At the DFT (PBEsol) level, LaNi2 (P6/mmm) (on the lattice of LaAg2) shows a magnetic moment per atom of 0.10 Bohr magnetons per atom.

At the DFT (r2SCAN) level, tetragonal Ni6PtMn (P4/mmm) shows a magnetic moment per atom of 1.04 Bohr magnetons per atom.

At the DFT (PBE) level, trigonal Sn2Co2RuMn (P-3m1) shows a magnetic moment per atom of 0.88 Bohr magnetons per atom.

At the DFT (PBE) level, orthorhombic Ni2CoFeB2 (Fmm2) shows a magnetic moment per atom of 0.54 Bohr magnetons per atom.

At the DFT (r2SCAN) level, FeCoAs2O8 (C2) shows a magnetic moment per atom of 0.00 Bohr magnetons per atom.

At the DFT (PBE) level, cubic ReCrBa2O6 (Fm-3m) (remark: doubtful) shows a magnetic moment per atom of 0.10 Bohr magnetons per atom.

At the r2SCAN+rVV10 level, ReCl6 (R-3) (-2% uniaxial strain along [0001]) shows a magnetic moment per atom of 0.14 Bohr magnetons per atom.

At the vdW-DF level, MnFePd (Cm) (on the lattice of MnFeNi) shows a magnetic moment per atom of 0.00 Bohr magnetons per atom.

According to DFT (r2SCAN), rhombohedral TiBe3 (R-3m) (+2.4% uniaxial strain along [11-20]) has a magnetic moment per atom of 0.23 Bohr magnetons per atom.

According to DFT (PBEsol), orthorhombic iron orthoniobate (FeNbO4) (Cmmm) has a magnetic moment per atom of 0.00 Bohr magnetons per atom.

According to SCAN, cubic FePd (Pm-3m) (at 7.5 GPa) has a magnetic moment per atom of 1.74 Bohr magnetons per atom. In the lab, Fe0.5Pd0.5 (alloy, Fm-3m) at ambient pressure shows a saturation moment per atom of 1.604 μB.

According to DFT (PBEsol), L10 FeNi (at 15 GPa) has a magnetic moment per atom of 1.50 Bohr magnetons per atom. Experiment gives FeNi (alloy, Fm-3m) at ambient pressure a saturation moment per atom of 1.64 μB (magnetic induction).

At the DFT (r2SCAN) level, trigonal InMnAgF6 (P321) shows a magnetic moment per atom of 0.56 Bohr magnetons per atom.

At the DFT (PBEsol) level, tetragonal NiCoHfSi2 (I-4m2) (+0.75% shear strain between [100] and [001]) shows a magnetic moment per atom of 0.09 Bohr magnetons per atom.

According to DFT (PBEsol), PdNi3 (Cmmm) (-3.6% biaxial strain in the (100) plane, other dimensions held) has a magnetic moment per atom of 0.55 Bohr magnetons per atom. In the lab, unstrained Ni0.75Pd0.25 (alloy, Fm-3m) shows a saturation moment per atom of 0.59 μB.

At the DFT (r2SCAN) level, tetragonal Cu2Pb3CdO6 (P4mm) (on the lattice of CdSn3Cu2O6) shows a magnetic moment per atom of 0.03 Bohr magnetons per atom.

At the PBE+U level, orthorhombic Sn2Eu5As6 (Pbam) shows a magnetic moment per atom of 2.69 Bohr magnetons per atom.

At the PW91 level, tetragonal Pb2MnSr (I4/mmm) (remark: not the ground state) shows a magnetic moment per atom of 0.93 Bohr magnetons per atom.

At the DFT (r2SCAN) level, cubic gadolinium mononitride (GdN) (Fm-3m) shows a magnetic moment per atom of 3.50 Bohr magnetons per atom. Experimentally, it has a saturation moment per atom of 3.3 μB (0 K).

According to DFT (PBE), Co4SnP (P-6m2) has a magnetic moment per atom of 0.24 Bohr magnetons per atom.

According to DFT (PBE), orthorhombic CrHfSi (Pnma) has a magnetic moment per atom of 0.00 Bohr magnetons per atom.

At the vdW-DF-C09 level, tetragonal ZnPdMn2 (P4/mmm) shows a magnetic moment per atom of 0.00 Bohr magnetons per atom.

At the PBE+U level, orthorhombic VTlGdO4 (Pnma) shows a magnetic moment per atom of 1.14 Bohr magnetons per atom.

At the DFT (PBE) level, tetragonal NiFeMn (I4mm) (+0.75% uniaxial strain along [001]) (remark: not the ground state) shows a magnetic moment per atom of 1.26 Bohr magnetons per atom.